Computed values

[GW (G0W0 from r2SCAN)] orthorhombic AsB8P6Sb (space group Amm2): theoretical VBM–CBM gap = 1.80 eV
[r²SCAN] HfTi6Sn4 (space group R-3m), (10-11) surface, 14.3 Å film: E_vac − EF = 3.82 eV
[HSE12s+SOC] tetragonal BaGePRh2 (space group I4mm), (1 0 0) facet, film thickness 6.0 Å: E_vac − EF = 3.35 eV
[HSE] rhombohedral AsGa2In5P6 (space group R3m), neutral As antisite on the Ga site (next to 1 As and 3 P), 42-atom supercell, referenced to the pure elements (remark: doubtful: it includes the strain energy of another functional's geometry): ΔEf = 2.30 eV
[optB86b-vdW] trigonal CoCu2Ni (space group P3m1), Al substituting for Ni (next to 6 Cu and 6 Ni), with 25% aluminum: density of states within about 0.4 eV of the Fermi energy = 0.707 states/eV per atom, spin polarization P close to the Fermi level = -32.74 %, net spin magnetization integrated over the cell = 7.101 μB, maximum local spin moment = 1.619 μB
[HSE] hexagonal BaCF2O3Zn (space group P6_3/m): theoretical widest DOS gap near the Fermi level EF = 7.014 eV, theoretical energy of the lowest unoccupied state relative to the highest occupied state = 7.014 eV
[r²SCAN] tetragonal Au3Nb (space group P4/mmm), Ag substituting for Au (next to 8 Au and 4 Nb), sublattice concentration 1/24: length of lattice vector a = 2.909 Å, unit cell dimension c = 8.262 Å, mean distance between the dopant and its 12 nearest neighbours = 2.912 Å, relative change in volume per atom = -0.065 %
[PBEsol+DMFT] cubic Ir3Mn (space group Pm-3m): maximum long-time d-shell magnetic moment in the paramagnetic phase = 1.636 μB, max. instantaneous d moment = 2.569 μB
[MS-B86bl] orthorhombic Co4RuSi5 (space group Cmmm): total magnetic moment per atom = 0.33 μB per atom
[DFT-LDA] cubic Fe13Ge3 (space group Pm-3m), Mn substituting for Ge, sublattice concentration 1/6 (remark: doubtful: it includes the strain energy of another functional's geometry): substitution energy = 1.04 eV
[DFT-LDA] orthorhombic B4Ta3 (space group Immm), Se substituting for B (9-fold site), sublattice concentration 1/20: density of states within about 0.4 eV of the Fermi energy = 0.313 states/eV per atom
[r²SCAN] sulvanite-type Cu3Se4V: length of lattice vector a = 5.585 Å, crystallographic density Dx = 5.314 g/cc, mean nearest-neighbour distance = 2.366 Å, average bond length from Se to its 4 closest atoms = 2.384 Å [experimental value: a = 5.569 Å (powder)]
[r2SCAN+SOC] hexagonal NNb (space group P-62m), Ta substituting for Nb (3-fold site), sublattice concentration 1/18 (remark: doubtful: it includes the strain energy of another functional's geometry): substitution energy = 0.01 eV
[BEEF-vdW] cubic GeNi12Zn3 (space group Im-3m) (remark: doubtful: it includes the strain energy of another functional's geometry): formation enthalpy = -0.13 eV per atom
[r²SCAN] monoclinic AlN3Sc2 (space group P2_1/m): directional harmonic mean hole mass ⟨1/mh*⟩⁻¹ = 0.438 m_0
[r²SCAN] tetragonal Be2CuGaS4 (space group I-42m), Sn substituting for Ga, sublattice concentration 1/4: length of lattice vector a = 5.098 Å, unit cell dimension c = 10.40 Å, mean distance between the dopant and its 4 nearest neighbours = 2.533 Å, relative change in volume per atom = 2.667 %